[r2SCAN] Mg2CdZn3Te6 in P3m1, +2.4% biaxial strain in the (0001) plane, other dimensions held (remark: without LO-TO splitting): highest-frequency Γ mode without LO–TO splitting = 273 1/cm
[r2SCAN] Cd2La3 in I4/mmm, tetragonal: lattice constant a = 3.926 Å, lattice constant c = 20.25 Å, density ρ = 6.826 g/cm³, average nearest-neighbour interatomic distance = 3.361 Å, average nearest-neighbor distance around Cd (CN = 8) = 3.392 Å
[r2SCAN] RbAuSeS in Pmc21: mean atomic volume = 28 Å³ per atom
[HSE06] Y2C electride, +1.6% biaxial strain in the (0001) plane: mean atomic volume = 24 Å³ per atom [experiment: unstrained Y2C (R-3m): volume 22.71 Å³/atom (diffraction)]
[rVV10] LaIn2Al in P4/mmm: mean atomic volume = 26 Å³ per atom
[PET-OMAD-S (machine-learned potential)] Hg3SeTe2 in I-4m2: mean atomic volume = 33 Å³ per atom
[LDA (VWN)] YAu2Si2 in I4/mmm, on the lattice of YFe2Si2: N(E) within ~0.2 eV of EF = 0.217 states/eV per atom
[LDA] HgCd3Mg2Se6 in P3m1, trigonal: formation energy per atom = -0.7 eV atom⁻¹
[LDA] AgAlSiS4 in I-4, -0.5% biaxial strain in the (001) plane: calculated direct gap Eg,dir = 2.871 eV
[r2SCAN] Ag2Au2SnPbO4 in C2: formation energy per atom = -0.6 eV atom⁻¹
[HSE06] alpha-SnS, -1.5% biaxial strain in the (001) plane (remark: without LO-TO splitting): highest-frequency Γ mode without LO–TO splitting = 300 1/cm
[HSE06] SnGe4 in Imma, -1.2% biaxial strain in the (100) plane: mean atomic volume = 25 Å³ per atom